First-principles data

* (001) TaPd2 surface [I4/mmm, #139], film thickness 16.7 Å: LDA calculated band gap 0.0 eV
* Fe3AlInSi3 [P-1, #2]: MS2 calculated band gap 0.4 eV
* CuO [I4/m, #87]: PBEsol+DMFT calculated band gap 2.6 eV
* CdZn2Se3 [P21/m, #11], free-standing 2D crystal, 1L nanosheet: HSE06+D3 calculated band gap 3.2 eV
* (110) Ba2CaSeO6 surface [Fm-3m, #225], film thickness 8.7 Å: HISS+SOC calculated band gap 3.9 eV
* (010) Ru4Ni surface [Immm, #71], film thickness 5.5 Å: HSE06 calculated band gap 0.0 eV
* (010) ordered Zr0.5Ti0.5Si0.5Ge0.5 surface [Pm, #6], film thickness 12.9 Å: r²SCAN calculated band gap 0.0 eV
* Hf4AgAu3Cu16 [P-43m]: r²SCAN calculated band gap 0.0 eV
* CuAl2-type Ta2Ni [I4/mcm, #140]: PBEsol calculated band gap 0.0 eV [measured: band gap = 0 eV (C16, a metal, no gap)]
* CsYMnBr6 [P312], (11-20) surface, 7.0 Å film: HISS calculated band gap 5.5 eV
* (100) La5RuSe4 surface [I4/m, #87], film thickness 9.5 Å: HSE06 calculated band gap 0.0 eV
* BiInS3 [Pnma], (001) surface, 13.0 Å film: HSE06 calculated band gap 2.6 eV [measured: BiInS3 (Pnma): band gap = 1.3 eV (film, 500 nm, optical absorption)]
* KLuO2 [R-3m, #166]: GAM calculated band gap 4.0 eV
* RbMgAgTe2, (100) thin film, thickness ≈ 9 Å, S substituted for the outermost Te: r²SCAN calculated band gap 1.6 eV
* Ta2WMoO11 [R3m, #160], free-standing 2D crystal, 2 layers thick: HSE06 calculated band gap 4.2 eV
* (110) Ta3Mo3C4 surface [P4mm, #99], film thickness 8.8 Å: HSE06 calculated band gap 0.0 eV
* ordered Sr0.5Ca0.5Ag2Al2 [Imma, #74]: HISS calculated band gap 0.0 eV
* (001) NaCdAs surface [Pnma, #62], film thickness 4.0 Å: r²SCAN calculated band gap 1.0 eV
* RbMgRhCl6 [P312], (11-20) surface, 6.2 Å film: HSE06 calculated band gap 2.6 eV
* Ru4CoAl5 [P4/mmm, #123]: HSE12 calculated band gap 0.0 eV
* AsTe [Fm-3m, #225]: HISS calculated band gap 0.0 eV
* Li2Sc2Ti3RuO12 [P1, #1]: HSE06 calculated band gap 1.7 eV
* Au5Ag6Ga, (001) film, about 12 Å thick ({110} on the underlying tetragonal axes), with In for the outermost Ag: HSE06 calculated band gap 0.0 eV
* NbNi4Al5 [P4/mmm, #123]: HSE06 calculated band gap 0.0 eV